First-principles data

[PBEsol] Al2Co3FeMoHf in Pmm2, No. 25: largest atom-resolved magnetic moment = 0.84 Bohr magnetons, magnetisation μ0M = 0.34 T, modulus of the electron spin polarization P(EF) = 90 %, FM stabilisation energy against the most favourable competing order = 11 meV per magnetic atom
[r2SCAN] CrMn3Se6 in R-3, No. 148: formation energy = -0.76 eV atom⁻¹
[r2SCAN] silver gallium sulfide (AgGaS2) in Fd-3m, No. 227, (210)-oriented surface: E_surf = 0.23 J m-2
[r2SCAN+rVV10] BaMgTe2 in Pnma, (100) surface: E_surf = 0.59 J m-2
[HSE06] Al2La2SrSiO9 in I4/mmm, No. 139: total magnetic moment per atom = 0.00 μB/atom
[r2SCAN] Cu2Zn2O3 in Cmc21: total magnetic moment per atom = 0.00 μB/atom
[r2SCAN] calcium phosphide (Ca3P2) in P-3m1, No. 164: mass density = 2.28 g/cc, cohesive energy per atom = 3.92 eV atom⁻¹; vs experiment: Ca3P2 (trigonal, R3m): density 2.51 g/cm³
[r2SCAN] Sn12Fe4ThSr3 in Pm-3n, No. 223: formation energy = -0.16 eV atom⁻¹
[r2SCAN+rVV10] SnGaBi2Te6 in Cm, No. 8: formation energy = -0.21 eV atom⁻¹
[r2SCAN+rVV10] (001) SnHgMn2 surface in C2/m, No. 12: E_surf = 0.95 J m-2
[r2SCAN+rVV10] Te2S5 in C2, No. 5: formation energy = 0.03 eV atom⁻¹
[r2SCAN+rVV10] HgReO3 in Pm-3m: total magnetic moment per atom = 0.00 μB/atom
[r2SCAN] InPdCaGe2 in P4/nmm, No. 129, non-spin-polarized: cell volume per atom = 21.4 Å3/atom
[r2SCAN] Pt3Ir3Zr2 in Pmmm, No. 47: modulus of rigidity = 148 GPa, Young's modulus of elasticity = 374 GPa
[r2SCAN+rVV10] CoZn3Te5 in P21, No. 4 (remark: the magnetic order is undecided): largest atom-resolved magnetic moment = 1.20 Bohr magnetons, magnetisation μ0M = 0.05 T, modulus of the electron spin polarization P(EF) = 80 %, FM stabilisation energy against the most favourable competing order = 0.0 meV per magnetic atom
[HSE06 with spin-orbit coupling] BiSrCs in Pnma, No. 62: ΔEg (smallest vertical gap minus band gap, HSE06 with SOC) = 0.01 eV, SOC-induced band gap narrowing (HSE06) = 0.34 eV
[rev-vdW-DF2] Nb2CuBr2F12 in P-1, No. 2: largest atom-resolved magnetic moment = 0.56 Bohr magnetons, magnetisation μ0M = 0.00 T, FM stabilisation energy against the most favourable competing order = -21 meV per magnetic atom
[HSE06] copper pyroarsenate (Cu2As2O7) in Fdd2, No. 43: mean AM spin splitting at the HSE06 level = 0.019 eV
[r2SCAN+U] CuLuO3 in Cmc21, No. 36: modulus of rigidity = 72.5 GPa, Young's modulus of elasticity = 189 GPa
[r2SCAN+rVV10] WYSbO7 in P-1, No. 2: total magnetic moment per atom = 0.00 μB/atom
[r2SCAN] germanium monosulfide (GeS) in P63mc, No. 186: cell volume per atom = 29.2 Å3/atom; vs experiment: GeS (Pnma): volume 20.48 Å³/atom (diffraction)
[r2SCAN] Nb2FeMnLaCa2BaO12 in Cc, No. 9: bulk modulus B = 136 GPa
[r2SCAN] MoY3N5 in Pbcn, No. 60: mass density = 5.25 g/cc, formation energy with respect to competing phases = 8 meV atom⁻¹, cohesive energy per atom = 6.14 eV atom⁻¹
[r2SCAN] VMg3O4 in Cmm2, No. 35: total magnetic moment per atom = 0.00 μB/atom